Calculated properties

hexagonal YAgSi in P-62m, no. 189 (at the lattice parameters of LuAgSi) was studied in DFT-r2SCAN, where its computed VBM–CBM gap equals 0.0 eV.

Experiment gives HgSe (F-43m) at ambient pressure a band gap of 0.0 eV (zero-gap material). NaCl-type mercuric selenide (under 3 GPa) was studied in DFT-HSE06, where its computed VBM–CBM gap equals 0.0 eV.

tetragonal Sc<sub>5</sub>PdGe<sub>4</sub> in P4/mmm, no. 123 was studied in DFT-r2SCAN, where its computed VBM–CBM gap equals 0.0 eV.

In experiments on unstrained CeSi2 (I41/amd), the band gap is 0 eV (a metal, no gap). tetragonal cerium disilicide in I4<sub>1</sub>/amd, no. 141 (at the lattice parameters of PuSi<sub>2</sub>) was studied in optB88-vdW+SOC, where its computed VBM–CBM gap equals 0.0 eV.

hexagonal K<sub>2</sub>Cu in P6/mmm, no. 191 was studied in WC, where its computed VBM–CBM gap equals 0.0 eV.

Within vdW-DF, RhNiAgIr3 in Amm2 is found to have a computed VBM–CBM gap of 0.0 eV.

orthorhombic titanium orthosilicate in Cmmm, no. 65 was studied in B1WC, where its computed VBM–CBM gap equals 2.6 eV.

Within r2SCAN+D3(BJ), trigonal InGa<sub>2</sub>Sb<sub>3</sub>As<sub>6</sub> in P3m1, no. 156 is found to have a computed VBM–CBM gap of 0.0 eV.

Within HSEsol, trigonal Ta<sub>2</sub>Ni<sub>12</sub>Si<sub>7</sub> in P-3, no. 147 is found to have a computed VBM–CBM gap of 0.0 eV.

trigonal germanium carbide in P3m1, no. 156 was studied in r2SCAN+D3(BJ), where its computed VBM–CBM gap equals 2.2 eV.

Within DFT-HSE06, monoclinic Ge<sub>3</sub>Si<sub>4</sub>C<sub>3</sub> in Cm, no. 8 (+1.5% biaxial strain in (100), no Poisson relaxation) is found to have a computed VBM–CBM gap of 0.0 eV.

Within DFT-HSE06, rhombohedral LaNa<sub>3</sub>S<sub>3</sub> in R-3, no. 148 is found to have a computed VBM–CBM gap of 4.1 eV.

Within DFT-HSE06, Cr2HgN in Pmmn is found to have a computed VBM–CBM gap of 0.0 eV.

In experiments on C4H8N2O3 (P21), the optical gap is 4.95 eV (powder, 300 K, optical absorption onset). monoclinic C<sub>4</sub>H<sub>8</sub>N<sub>2</sub>O<sub>3</sub> in P2<sub>1</sub>, no. 4 was studied in r2SCAN+D3(BJ), where its computed VBM–CBM gap equals 4.7 eV.

cubic BaMgYTaO<sub>6</sub> in F-43m, no. 216 was studied in AM05, where its computed VBM–CBM gap equals 3.0 eV.

Measurements on unstrained KCu4S3 (P4/mmm) find a band gap of 0 eV (metallic, no gap). Within DFT-HSE06, tetragonal KCu<sub>4</sub>S<sub>3</sub> in P4/mmm, no. 123 (+1% equibiaxial strain in (001)) is found to have a computed VBM–CBM gap of 0.0 eV.